Simulation summary

formula & symmetry & functional & average volume per atom [A^3/atom] & measured \\
\hline
EuCN$_{2}$ & Pnma & DFT-r2SCAN & 16.1 & - \\
VWMn2 & Fm-3m & DFT-PBE & 12.7 & - \\
Cs$_{2}$ZrF$_{6}$ & P$\bar{3}$m1 & r2SCAN0 & 19.4 & volume 19.81 Å³/atom (diffraction) \\
CoFeF$_{6}$ & R$\bar{3}$ & DFT-HSE06 & 13.4 & - \\
Pd(BF$_{4}$)F & P2$_{1}$ & DFT-r2SCAN & 15.0 & - \\
TlFe(SO$_{4}$)$_{2}$ & P$\bar{3}$ & DFT-r2SCAN & 14.2 & - \\
LiMn$_{2}$AsO$_{6}$ & R3 & r2SCAN+U & 9.4 & - \\
PbZrO$_{4}$ & P2/c & DFT-r2SCAN & 13.1 & - \\